First-principles data

With r²SCAN, we obtain for CuCrO4 [Cmcm] (-0.8% uniaxial strain along [100]) (remark: doubtful: this method may have relaxed the cell to another structure than the given one) a V/N of 11.6 Å3/atom. Calculations on InAlPSb [P21/m] (-1% biaxial strain in the (001) plane) with r²SCAN yield a V/N of 22.7 Å3/atom. Calculations on rhombohedral GeC (germanium carbide) [No. 160] with HSE06 yield a V/N of 11.9 Å3/atom. Calculations on orthorhombic TaCo5 [No. 65] (NSP calculation) with PBEsol yield a V/N of 11.0 Å3/atom. Calculations on tetragonal Ca2TiO4 [No. 91] with r²SCAN yield a V/N of 13.6 Å3/atom. With WC, we obtain for trigonal Hf5Mo4 [No. 164] a V/N of 18.4 Å3/atom. With r²SCAN, we obtain for Ti2Ag5 [I4/mmm] a V/N of 17.2 Å3/atom. With PBEsol, we obtain for monoclinic AgSeO2F [No. 11] a V/N of 15.5 Å3/atom. With rev-vdW-DF2, we obtain for orthorhombic OsCl4 (osmium tetrachloride) [No. 65] a V/N of 23.2 Å3/atom. Calculations on orthorhombic Ti3Co5 [No. 65] with MACE-MPA-0 (machine-learned potential) yield a V/N of 12.3 Å3/atom. With EAM (force field), we obtain for hexagonal Fe2CoNi [No. 187] a V/N of 11.3 Å3/atom. Calculations on rhombohedral BaSnO3 (barium tin oxide) [No. 148] (under 20 GPa) with r²SCAN yield a V/N of 13.7 Å3/atom. When BaSnO3 (Pm-3m) at ambient pressure is measured, the volume is 13.87 Å³/atom (diffraction). With HSE06, we obtain for Cs4ZnCdSb2H2 [Pm] (+0.5% uniaxial strain along [001]) a V/N of 38.2 Å3/atom. Calculations on Li3GaN2 [Ia-3] (-3% biaxial strain in the (110) plane) with PET-OMat-S (machine-learned potential) yield a V/N of 8.9 Å3/atom. As measured, unstrained Li3GaN2 (Ia-3) has a volume of 9.20 Å³/atom (diffraction). With r²SCAN, we obtain for Sc6CN2 [C2/m] a V/N of 16.5 Å3/atom. With PET-MAD-S 1.6 (machine-learned potential), we obtain for trigonal TiRu2MoN4 [No. 164] (under 6 GPa) a V/N of 9.6 Å3/atom. With PBE+U, we obtain for monoclinic KNiSO4 [No. 12] a V/N of 15.2 Å3/atom. With PBEsol, we obtain for D024 TiPt3 [P63/mmc] (+1% biaxial strain in the (0001) plane) a V/N of 15.0 Å3/atom. When unstrained TiPt3 (P-3m1) is measured, the volume is 14.61 Å³/atom (diffraction). Calculations on YRuIr [Imma] (-1.2% biaxial strain in the (001) plane) with PBEsol yield a V/N of 17.2 Å3/atom. Calculations on orthorhombic ZrGeO4 (zirconium germanate) [No. 65] with SCAN yield a V/N of 11.1 Å3/atom. In experiments on ZrGeO4 (I41/a), the volume is 10.41 Å³/atom (diffraction). With r²SCAN, we obtain for tetragonal Ca3W2N6 [No. 139] (-1% (001) biaxial strain) a V/N of 13.4 Å3/atom. With rVV10, we obtain for monoclinic SnSe (tin(II) selenide) [No. 11] a V/N of 28.4 Å3/atom. Measurements on SnSe (Fm-3m) find a volume of 27.27 Å³/atom (diffraction). Calculations on tetragonal Zr4NiGa [No. 124] (under 3 GPa) with PBEsol yield a V/N of 18.3 Å3/atom. Calculations on tetragonal BeMg4Te5 [No. 82] with r²SCAN yield a V/N of 31.2 Å3/atom.